At the PBEsol level, HfZrTi2O8 [P422] shows an average volume per atom of 10.3 Å³ per atom.
At the PBEsol level, Co2Ni2Cu [R-3m] shows an average volume per atom of 10.6 Å³ per atom.
According to rigid-ion Morse (force field), Sr2TiSnO6 (strontium titanium tin oxide) [I4/m] (remark: doubtful) has an average volume per atom of 12.7 Å³ per atom.
According to PBE, zincblende Si0.5Ge0.5 has an average volume per atom of 22.5 Å³ per atom.
According to PBE+D3(BJ), WSTe [R3m] has an average volume per atom of 20.6 Å³ per atom.
At the PBE level, intermetallic NbW [Pm] shows an average volume per atom of 17.0 Å³ per atom.
According to revTPSS, rocksalt tin selenide has an average volume per atom of 26.9 Å³ per atom. As measured, SnSe (Fm-3m) has a volume of 27.27 Å³/atom (diffraction).
According to SevenNet-l3i5 (machine-learned potential), InAlO3 (indium aluminum oxide) [C2/m] has an average volume per atom of 12.2 Å³ per atom.
At the rigid-ion Morse (force field) level, BaCaZr2O6 (barium calcium zirconium oxide) [Fm-3m] shows an average volume per atom of 14.4 Å³ per atom.
According to LDA, K2PbPCl [Cmmm] has an average volume per atom of 30.6 Å³ per atom.
At the LDA level, MoGeSi [I4mm] shows an average volume per atom of 13.9 Å³ per atom.
According to MACE-MPA-0 (machine-learned potential), intermetallic Mn2NiAg [P4/mmm] has an average volume per atom of 14.6 Å³ per atom.